GdSc₂₂AlTe₁₂S₂₄ [Pm] | r2SCAN+rVV10 | E_f -1.89 eV/atom
Lu2Ge2O7 [P41212], (100) surface | r²SCAN | surface energy γ 1.64 J m-2
Na₃ScV₂O₈ [Pnnm], neutral vacant O site | r²SCAN | net moment change per monovacancy (ΔM_vac) 0.00 Bohr magnetons
NaLa₄Pd₁₅ [P4/mmm], interstitial H atom | r²SCAN | binding energy Eb of one inserted H atom 0.62 eV | relaxation volume Ω_rel of an interstitial hydrogen atom 2.8 Å^3 | change in total magnetic moment of the cell on adding one H atom -0.86 Bohr magnetons
Hf2Zr5InC6Bi [P3m1] | r²SCAN | energy relative to the most stable decomposition products 46 meV atom⁻¹ | density of states at the Fermi energy 0.28 per eV per atom
CaMgZn₂(NH₂)₃F₅ [P1] | HSE06 | mean atomic volume 14.7 Å³ per atom
Ti2MoCo6Ni3 [R3m] | r²SCAN | magnetic moment per atom 0.33 μB per atom
cobalt diarsenide [Fm-3m] | r²SCAN | magnetic moment per atom 0.11 μB per atom
Rb₃YIrO₆ [R-3c] | r²SCAN | largest local moment 1.14 Bohr magnetons | magnetization 0.00 T | min(E_non-FM) − EFM -13 meV per magnetic atom
BaCa₁₁Si₄Se₁₀ [P2₁/m] | r²SCAN | mean atomic volume 26.4 Å³ per atom
ThSnO4 [P2/c] | HSE06+D3 | computed minimum vertical gap between the valence and conduction bands 4.89 eV | ρ 8.64 g/cm^3
NaGd₂Os₅Si₅ [P4/nmm] | r²SCAN | weighted surface energy of the Wulff shape 0.61 J m-2 | area fraction of the dominant facet family in the Wulff shape 82 % | ECS flatness 8.36 | equilibrium crystal shape (ECS) elongation 1 | Wulff crystal sphericity 0.48
YAgSe2 [P-421m] | HSE06 | computed band gap 1.83 eV
(11-20) YSI surface [R3m] | r2SCAN+rVV10 | surface energy γ 0.72 J m-2
CsTlZnB2O5 [P21/c] | HSE06 | computed band gap 4.74 eV
KLaTe₂ [R-3m] | r2SCAN+rVV10 | energy relative to the most stable decomposition products -90 meV atom⁻¹
(001) Ca₃LaFe₈As₈ surface [P4/mmm], slab: large | r²SCAN | r2SCAN-calculated hydrogen adsorption energy ΔE_H 0.30 eV | DFT-r2SCAN CO adsorption energy -0.60 eV | E_ads(H) − E_ads(CO) (r²SCAN) 0.90 eV
ZnGeP2 [Pna21] | r²SCAN | E_f -0.28 eV/atom [measured: ZnGeP2 (I-42d): formation enthalpy = -96.7 kJ/mol, or -0.251 eV/atom]
SrCaBN₂Cl [P2₁/m] | r²SCAN | magnetic moment per atom 0.00 μB per atom
AuAl [P4/nmm] | r²SCAN | modulus of rigidity 19 GPa | Young's modulus of elasticity 54 GPa
Ba₃Nb₂O₈ [R-3] | r²SCAN | mean atomic volume 17.5 Å³ per atom [measured: Ba3Nb2O8 (R-3m): volume = 17.29 Å³/atom (diffraction)]
MgBe₂Te₃ [Cc] | HSE06 | computed band gap 3.20 eV
BaTiN₂ [Cmce] | r2SCAN+rVV10 | ρ 5.04 g/cm^3 | energy relative to the most stable decomposition products 37 meV atom⁻¹ | cohesive energy Ec 5.74 eV/atom
CoMoTeO6 [P21212] | r2SCAN+U+rVV10 | layer exfoliation energy 34.2 meV Å⁻² | exfoliation energy per unit area without the van der Waals term 14.9 meV Å⁻²
BiMg₁₆Sb₇N₂₄ [Pm] | r2SCANh | magnetic moment per atom 0.00 μB per atom
CdGa₂SiAs₄ [I-42m] | r²SCAN | mean atomic volume 23.4 Å³ per atom
alpha-hafnium nitride iodide | the study of doping limits (r2SCAN+rVV10, against HSE06's band edges) | n-type doping limit below the CBM -0.83 eV
LiCd₂AlTe₄ [I-42m] | HSE06+D3 | computed band gap 2.63 eV
(21-1) HfNbO₄ surface [P2₁/c] | r²SCAN (remark: on (21−1), N next to Hf, H to O) | dissociation barrier of adsorbed NH₃ (r2SCAN) 0.41 eV | transition-state (TS) energy for NH₃ splitting at the r2SCAN level -0.91 eV | EFS(NH₃ dissociation, adjacent fragments, r²SCAN) -1.02 eV
HfTi₂Nb₂C₄As [P6₃/mmc] | GGA-PBEsol | magnetic moment per atom 0.00 μB per atom
zinc diphosphide [P2₁/c] | r²SCAN | computed band gap 1.03 eV [measured: ZnP2 (β): band gap = 1.6 eV (single crystal, direct, forbidden transition, E perpendicular to c, optical absorption)]
WZ aluminum arsenide, Ge-on-As substitution | r2SCAN+rVV10, against HSE06's band edges | energy of the defect's acceptor level (E_VBM = 0) 0.26 eV | depth of the deepest CTL from the closest band edge 0.26 eV | acceptor-related photoluminescence band maximum ħω_max 2.00 eV | classical energy barrier to non-radiative capture at the defect 7.01 eV